Simulation summary

formula	symmetry	system	experiment	method	remark	result
LiBiO2	#11	-	-	WC	doubtful: it includes the strain energy of another functional's geometry	energy of formation -1.5 eV per atom
ordered Ba3Sn0.5Si0.5O	#123	-	-	SevenNet-l3i5 (machine-learned potential)	-	lowest optical phonon at the zone centre (negative if imaginary) -27.09 cm⁻¹
Ge2Bi2S5	-	ultrathin sheet	-	TASK	-	ionization potential 5.8 eV
silicon(IV) oxide (SiO2)	#182	-2.4% axial strain along [0001] at fixed cross-section	-	TASK	-	hole mass (harmonic mean over directions) 1.622 m_e
Ti5Nb4Al	#123	keeping the Ti5W4Al lattice	-	HSE06	-	density of states within about 0.2 eV of the Fermi level 1.227 states/eV per atom
Li6PO5I	#216	+1% equibiaxial strain in (001)	-	HSE06	-	volume 12 Å³ per atom
ordered NaTaSe1.5S0.5	#156	-	-	LDA	-	hole mass (harmonic mean over directions) 0.677 m_e
ilmenite nickel titanium trioxide	-	-	ordered moment 2.25 μB (for Ni)	r²SCAN	-	largest spin moment on one atom 1.644 μB
MgSc3Rh3Zn2	Amm2	-	-	PBEsol	-	energy of formation -0.6 eV per atom
C18H12Br4	#2	-	-	LDA	doubtful: it includes the strain energy of another functional's geometry	energy of formation 0.0 eV per atom
ordered Sr0.5Ca0.5MgAg2	#25	-1.2% equibiaxial strain in (010)	-	r2SCAN+rVV10	-	density of states within about 0.2 eV of the Fermi level 0.447 states/eV per atom
TiCr2Co9	#123	-	-	MACE-MPA-0 (machine-learned potential)	-	lowest optical phonon at the zone centre (negative if imaginary) 112.0 cm⁻¹
Mo2ZnO4	#227	+1.5% [110] uniaxial strain	-	r²SCAN	-	density 6.851 g/cm³; mean distance to the nearest neighbour 1.949 Å; shortest distance from O to its first shell of neighbours 1.882 Å; longest distance from O to its first shell of neighbours 2.117 Å; mean transverse strain -0.664 %
LaAlP2O6	#166	at 10 GPa	-	r²SCAN	doubtful	hole mass (harmonic mean over directions) 2.805 m_e
calcium metastannate (CaSnO3)	#127	keeping the CaZrO3 lattice	-	HSE06	-	mean distance to the nearest neighbour 2.156 Å; mean distance from the Sn site to its 6 nearest neighbours 2.068 Å
HgVC4N4S4	#82	-	-	HSE06	-	largest spin moment on one atom 1.648 μB
SrCu2BiF8	#2	-	-	HSE06	-	net moment 0.1 μB per atom
ordered Ta0.5Nb0.5CoAl2	#115	-	-	PET-OMat-S (machine-learned potential)	without LO-TO splitting	top optical phonon 370 cm⁻¹
Mg4Bi3SbO14	#12	-	-	SevenNet-l3i5 (machine-learned potential)	-	energy of formation -1.5 eV per atom
WMoRuCo5	#38	-	-	PET-OMat-S (machine-learned potential)	-	volume 12 Å³ per atom
In2B2As3Sb	#42	at 0.5 GPa	-	OFR2	-	density of states within about 0.2 eV of the Fermi level 0.056 states/eV per atom
Zr2V2CN3	#65	-	-	PBEsol+DMFT	-	largest lasting moment of a d shell in the paramagnet 0.546 μB; largest instantaneous moment of a d shell 1.846 μB; mass enhancement of the quasiparticles 1.646
C4H10Cl2N10Zn	C2/c	+2.4% biaxial strain in the (001) plane	unstrained C4H10Cl2N10Zn (C2/c): volume 11.06 Å³/atom (120 K, diffraction)	rVV10	-	volume 11 Å³ per atom
SrCuO2	#63	-	-	PBEsol+DMFT	-	largest lasting moment of a d shell in the paramagnet 0.928 μB; largest instantaneous moment of a d shell 0.973 μB
zinc metasilicate (ZnSiO3)	#72	-1% [001] uniaxial strain	-	DD-r2SCANH	-	calculated smallest direct gap 7.999 eV
Rh3IrAl4	#123	at 2.5 GPa	-	r²SCAN	-	lattice constant a 2.969 Å; lattice constant c 11.90 Å; density 9.642 g/cm³; mean distance to the nearest neighbour 2.569 Å; shortest distance from Rh to its first shell of neighbours 2.565 Å; longest distance from Rh to its first shell of neighbours 2.571 Å
TiNbNi2Al4	Pmm2	-	-	PBEsol	-	volume 14 Å³ per atom
Pb3Mg2S5	#12	-	-	r²SCAN	-	hole mass (harmonic mean over directions) 0.274 m_e
ordered Hg0.25Zn0.75S0.75Te0.25	#160	-0.8% equibiaxial strain in (0001)	-	PBEsol	-	energy relative to the unstrained cell 1.127 meV/atom; mean in-plane stress, positive in tension -0.917 GPa
CsLaSn2O6	#123	-1% [001] uniaxial strain	-	PBE0@PBE	-	calculated band gap 3.4 eV
V2MoGe2	#127	+2% equibiaxial strain in (110)	-	PBEsol	-	density of states within about 0.2 eV of the Fermi level 0.939 states/eV per atom; energy relative to the unstrained cell 9.821 meV/atom; mean in-plane stress, positive in tension 5.724 GPa
La2CoLiC	#123	-	-	optB88-vdW	-	density of states within about 0.2 eV of the Fermi level 0.610 states/eV per atom